Calculated properties

[Boltzmann transport at a constant relaxation time (r²SCAN's bands fitted to HSE06's, with spin-orbit coupling)] HfTe in P-6m2: S (p-type, 10²⁰ cm⁻³, 600 K, constant τ) = 54 μV K⁻¹, best-to-worst-axis S²σ ratio at 600 K, at the electron concentration that maximises the best-axis S²σ = 1.1, complexity factor (n-type, 10²⁰ carriers/cm³, 600 K) = 11.2, Fermi surface complexity factor at 600 K for a hole concentration of 10²⁰ cm⁻³ = 2.7
[r²SCAN+D4] W2Si3As3Se4 in P-6: mass density = 6.01 g/cc, energy relative to competing phases = 46 meV atom⁻¹
[HSE06 hybrid DFT] Cs₄O₄Sn in P2₁/c: theoretical band gap Eg = 3.95 eV
[HSE06 hybrid DFT] KLuMg₆S₆Se₂ in R3̄m: formation energy = -1.63 eV per atom
[r²SCAN+rVV10] Cs3BiTe3 in C2/c, (10-1) surface: E_surf = 0.23 J m⁻²
[r²SCAN+U] magnesiochromite (magnesium chromite): shear modulus = 77 GPa, Young's modulus E = 202 GPa
[r²SCAN+U] CaNi2O3(O2) in Pmmn: formation energy = -1.35 eV per atom
[r2SCAN meta-GGA] C₁₆Hf₃₁N₁₆ in R3m, wavelength: 633, thickness: 10: a* (+ red, − green) = -2, b* = -2, C* = 3, solar absorption efficiency of a flat surface = 45 %, daylight transmittance at a film thickness of 10 nm = 59 %, bandwidth of hyperbolic dispersion = 0.00 eV
[r2SCAN meta-GGA] Al₇BN₈ in P3m1: B0 = 222 GPa
[r2SCAN meta-GGA] eta-Ta2N3 in Pnma: spin polarization of the current (negative for minority spin) = 0.00 %, ħω_p (minimum over directions) = 1.78 eV, maximum directional plasma frequency ωp,max = 3.37 eV, resistivity–mean free path product = 24.0 10⁻¹⁶ Ω m², ρ0λ along the optimal transport axis = 14.2 10⁻¹⁶ Ω m², ρ × λ (worst-case axis) = 52.3 10⁻¹⁶ Ω m²
[HSE06 hybrid DFT] ilmenite zinc tin trioxide: theoretical band gap Eg = 3.40 eV [expt.: optical gap 3.7 eV (at an unstated temperature, by optical absorption)]
[r2SCAN meta-GGA] As₄CoFe₃ in Pm: atomic volume = 13.9 Å3/atom